First-principles data

* Ir2Se3 (space group Pbcn), no spin: HSE06+D3 calculated band-gap energy 1.10 eV
* ZrTiO4 (space group Cmcm), no spin: r2SCAN+U calculated band-gap energy 3.87 eV [lab value: ZrTiO4 (alloy, Pbcn): band gap 3.65 eV (diffuse reflectance at room temperature)]
* double perovskite tricalcium tungstate: HSE06 calculated band-gap energy 4.70 eV [lab value: band gap 3.6 eV (powder, diffuse reflectance)]
* KNaNb₂O₆ (NKN) (space group R3): r2SCANh calculated band-gap energy 5.30 eV